First-principles data

formula	symmetry	case	experiment	theory	result
ZnSnSe2	R3m	-	-	SevenNet-0+D3(BJ) (machine-learned potential)	E_f -0.42 eV per atom
ordered In0.75Ga0.25Se	Pm	nanosheet, number of layers: 1	-	revPBE+D3(BJ)	me* 0.18 m_0
zinc-blende indium phosphide (110)	F-43m	film thickness 12.6 Å	bulk InP (F-43m): band gap 1.34 eV (298 K)	optB86b-vdW	calculated minimum vertical band gap 0.934 eV
ferroelectric lithium tantalate	R3c	neutral v_O, 40-atom supercell	undoped LiTaO3 (R3c): band gap 4.53 eV (powder, diffuse reflectance)	HSE03	calculated max. energy gap near EF 3.649 eV; calculated HOMO-LUMO energy gap ΔEHL 1.103 eV